formula, space group, system, functional, remark, result, experiment
CaRhS3, Cmcm, -, r2SCAN, -, density of states within about 0.2 eV of the Fermi level 0.717 states/eV per atom, -
Sc4Pt3Zn, P4/mmm, -1.6% biaxial strain in the (001) plane, r2SCAN, -, "density of states within about 0.2 eV of the Fermi level 0.550 states/eV per atom; mean in-plane stress, positive in tension -3.053 GPa", -
VW3, Immm, (010) in-plane biaxial strain of -0.8%, SevenNet-l3i5 (machine-learned potential), -, "energy relative to the unstrained cell 2.023 meV/atom; mean in-plane stress, positive in tension -2.648 GPa", -
Ta2Te9, C2/c, -, rev-vdW-DF2, -, density of states within about 0.4 eV of the Fermi level 0.354 states/eV per atom, -
CsSrCaO6Br, R3, -, r2SCAN, -, calculated band gap 1.84 eV, -
TaCo8, I4/mmm, no spin, r2SCAN, -, density of states within about 0.4 eV of the Fermi level 1.764 states/eV per atom, -
LiScHf2O6, R3, lattice fixed to that of LiScPb2O6, N12-SX, doubtful, hole mass (harmonic mean over directions) 3.081 m_e, -
Ta2W3Ge, Cmmm, -, r2SCAN, -, energy of formation 0.06 eV per atom, -
Sr2IrO4 (distrontium iridium tetroxide), I4/mmm, -, LDA, doubtful, volume 13.4 Å³ per atom, Sr2IrO4 (I41/acd): volume = 13.89 Å³/atom (diffraction)
MgLi2SiS4, I-42m, -, HSE06, -, onset of strong absorption (10 per μm) 5.171 eV; reflectance at 589 nm 13.45 %; refractive index at 589 nm 2.158; extinction coefficient at 589 nm 0.000; refractive index at 193 nm 3.241; extinction coefficient at 193 nm 1.131, -
Pd5In, Cmmm, "+3.6% shear, axes [010] and [100]", r2SCAN, -, density of states within about 0.2 eV of the Fermi level 0.837 states/eV per atom; energy relative to the unstrained cell 5.116 meV/atom; shear stress 2.891 GPa, -
B11 TiAu, -, uniaxially strained by +0.8% along [001], CHGNet 0.3.0 (machine-learned potential), doubtful: it relaxed to a cell whose proportions differ from the given one's by over 8%, "energy relative to the unstrained cell 0.187 meV/atom; uniaxial stress, positive in tension 0.479 GPa", -